DFT results

compound  space group  method  remark  result  expt.
Fm-3m Al(111) on R-3 BaSnF6(11-20)  -  r2SCAN+rVV10  this method failed a lab check: work of separation  work of separation 0.274 J/m²  -
orthorhombic ZnS (zinc sulphide)  Pbam  DFT-r2SCAN  -  shear modulus 31 GPa; Young's modulus 82 GPa  ZnS (F-43m): shear modulus = 31.5 GPa (295 K, Voigt-Reuss-Hill average of measured elastic constants); ZnS (phase not stated): Young's modulus = 74 GPa (CVD)
rhombohedral Nb3N2 (niobium nitride)  R-3c  r2SCAN+rVV10  -  energy of formation -1.20 eV per atom  -
P63/mmc Ti3Al(0001) on Fd-3m Si(111)  -  r2SCAN+rVV10 with HSE06 band edges  this method failed a lab check: a barrier's change between two metals on one substrate  electron barrier 0.431 eV; hole barrier 0.685 eV  -